Within r2SCAN+U, LiMn2Cl6 [Fdd2, orthorhombic] is found to have a largest atomic moment of 4.43 μB, a magnetisation of 0.50 T and a lead of parallel spins over the best other order of 1.8 meV per magnetic atom.

Within r²SCAN, FeCrO2(OH)2 [Fdd2, orthorhombic] is found to have a largest atomic moment of 3.82 μB, a magnetisation of 0.54 T and a lead of parallel spins over the best other order of -139 meV per magnetic atom.

Within r2SCAN+rVV10, Cu(IO3)2 [P21/m] (remark: the magnetic order is undecided) is found to have a largest atomic moment of 0.69 μB, a magnetisation of 0.09 T and a lead of parallel spins over the best other order of 0.0 meV per magnetic atom.

Within r2SCAN+rVV10, OsOF3 [I4/m, tetragonal] is found to have a largest atomic moment of 0.95 μB, a magnetisation of 0.00 T and a lead of parallel spins over the best other order of -197 meV per magnetic atom.

Within r²SCAN, Fe3Zn2Ge [P6/mmm, hexagonal] is found to have a largest atomic moment of 2.37 μB, a magnetisation of 0.82 T, a size of the spin polarisation at Fermi level of 31 % and a lead of parallel spins over the best other order of 41.3 meV per magnetic atom.

Within r²SCAN, Ni2PtCl6 [P-3m1, trigonal] (remark: the magnetic order is undecided) is found to have a largest atomic moment of 1.60 μB, a magnetisation of 0.00 T and a lead of parallel spins over the best other order of -2 meV per magnetic atom.

As measured, MgCr2O4 (Fd-3m) has an ordered moment of 2.63 μB (for Cr, 4.2 K). magnesiochromite (magnesium chromite) was studied in r2SCAN+U, where its largest atomic moment equals 2.44 μB, its magnetisation equals 0.00 T and its lead of parallel spins over the best other order equals -25.6 meV per magnetic atom.

Measurements on CoF3 (rhombohedral VF3 type, R-3c) find an ordered moment of 4.4 μB (for Co, neutron diffraction). CoF3 (cobalt(III) fluoride) [C2/c, monoclinic] was studied in r2SCAN+U, where its largest atomic moment equals 3.10 μB and its lead of parallel spins over the best other order equals -129 meV per magnetic atom.

Within r²SCAN, Sr3CuO2F4 [P4/mmm, tetragonal] is found to have a largest atomic moment of 0.47 μB, a magnetisation of 0.00 T and a lead of parallel spins over the best other order of -40 meV per magnetic atom.

Ba7PdZn [C2/m, monoclinic] was studied in r²SCAN, where its largest atomic moment equals 0.19 μB, its magnetisation equals 0.04 T, its size of the spin polarisation at Fermi level equals 4 % and its lead of parallel spins over the best other order equals 69 meV per magnetic atom.

Cs4NiO2Br3 [P2_1/m, monoclinic] was studied in r2SCAN+U (remark: the magnetic order is undecided), where its largest atomic moment equals 0.82 μB, its magnetisation equals 0.03 T and its lead of parallel spins over the best other order equals 0.0 meV per magnetic atom.

MoFe2Co2Be18 [Fd-3m, cubic] was studied in r²SCAN, where its largest atomic moment equals 2.54 μB, its magnetisation equals 0.00 T, its size of the spin polarisation at Fermi level equals 0.0 % and its lead of parallel spins over the best other order equals -169.1 meV per magnetic atom.

Mg2CoWO6 [R3] was studied in r2SCAN+U, where its largest atomic moment equals 2.55 μB, its magnetisation equals 0.00 T and its lead of parallel spins over the best other order equals -1 meV per magnetic atom.

CaSm3N [Pm-3m, cubic] was studied in r²SCAN (remark: 4f moments left out), where its largest atomic moment equals 0.15 μB, its magnetisation equals 0.11 T, its size of the spin polarisation at Fermi level equals 4 % and its lead of parallel spins over the best other order equals 9 meV per magnetic atom.

Ni4SiSe [I4/mmm, tetragonal] was studied in r2SCAN+rVV10 (remark: the magnetic order is undecided), where its largest atomic moment equals 0.15 μB, its magnetisation equals 0.03 T, its size of the spin polarisation at Fermi level equals 2 % and its lead of parallel spins over the best other order equals 1.2 meV per magnetic atom.

LaFe2Co3 [P6/mmm, hexagonal] was studied in GGA-PBE, where its largest atomic moment equals 2.57 μB, its magnetisation equals 1.16 T, its size of the spin polarisation at Fermi level equals 48 % and its lead of parallel spins over the best other order equals 77 meV per magnetic atom.

Experiment gives MnFeAl2 (alloy, Pm-3m) a saturation moment per atom of 0.4725 μB (5 K, vibrating sample magnetometry). Within r²SCAN, MnFeAl2 [I4/mmm] is found to have a largest atomic moment of 3.24 μB, a magnetisation of 0.00 T, a size of the spin polarisation at Fermi level of 0.0 % and a lead of parallel spins over the best other order of -29.4 meV per magnetic atom.

CuAl2Cl8 (copper(II) tetrachloroaluminate) [C2/m, monoclinic] was studied in r2SCAN+rVV10 (remark: the magnetic order is undecided), where its largest atomic moment equals 0.58 μB, its magnetisation equals 0.04 T and its lead of parallel spins over the best other order equals 0.0 meV per magnetic atom.

Within r2SCAN+rVV10, Cs4CrP2Te [P2/m, monoclinic] is found to have a largest atomic moment of 1.67 μB, a magnetisation of 0.00 T and a lead of parallel spins over the best other order of -38 meV per magnetic atom.

Within r²SCAN, EuBe2P2 [P-3m1, trigonal] is found to have a largest atomic moment of 6.75 μB, a magnetisation of 0.98 T, a size of the spin polarisation at Fermi level of 100 % and a lead of parallel spins over the best other order of 9 meV per magnetic atom.

Mn3Fe2Ti3O12 [P1, triclinic] was studied in r2SCAN+U, where its largest atomic moment equals 4.13 μB, its magnetisation equals 0.00 T and its lead of parallel spins over the best other order equals -83 meV per magnetic atom.

Within r²SCAN, CeIrSi [P2_13, cubic] (remark: the magnetic order is undecided) is found to have a largest atomic moment of 0.92 μB, a magnetisation of 0.00 T, a size of the spin polarisation at Fermi level of 0.0 % and a lead of parallel spins over the best other order of -1 meV per magnetic atom.

MgFeMo2O8 [P1] was studied in r2SCAN+U, where its largest atomic moment equals 3.41 μB, its magnetisation equals 0.00 T and its lead of parallel spins over the best other order equals -15 meV per magnetic atom.

RbGd2CuSe4 [Cmcm, orthorhombic] was studied in r²SCAN, where its largest atomic moment equals 6.98 μB, its magnetisation equals 0.00 T and its lead of parallel spins over the best other order equals -4 meV per magnetic atom.